Calculated properties

Formula; Symmetry; Case; Method; Remark; Result; observed
Hf2N2O; I4/mmm; (101) surface, 3.7 Å film; DFT (r2SCAN); -; VBM depth below vacuum 5.40 eV; -
orthorhombic TaMoN2; #25; O_N center (next to 2 Mo and 4 Ta), 25% O; DFT-PBE; -; DOS near EF (about ±0.4 eV) 0.531 states/eV per atom; -
cubic Ba2AgSb; #225; -; HSE06@PBE; -; calculated Eg (direct) 0.941 eV; -
monoclinic ZrTiSi4 (110); #12; 10.5 Å film; DFT-PBE; -; DOS near EF (about ±0.2 eV) 0.409 states/eV per atom; -
orthorhombic Rb2Se3 (110); #36; 18.7 Å film; HSE06@PBE; -; EA 2.93 eV; -
hexagonal NbMoS2Se2; #187; P_Se center, 1 in 8; PET-OMat-S (machine-learned potential); doubtful: it includes the strain energy of another functional's geometry; ΔE_sub 1.20 eV; -
orthorhombic CdSb (100); #61; 12.8 Å film; DFT (LDA); -; calculated energy band gap 0.58 eV; bulk CdSb (Pbca): band gap 0.45 eV (300 K, quoted from Ermanis and Miller)
TiMoSe2Te2; P-6m2; Br substituting for Se, under -0.8% of biaxial strain in the (0001) plane (on the ordered crystal's own axes), 1 in 8; PBE+D3(BJ); doubtful; DOS near EF (about ±0.4 eV) 0.691 states/eV per atom; -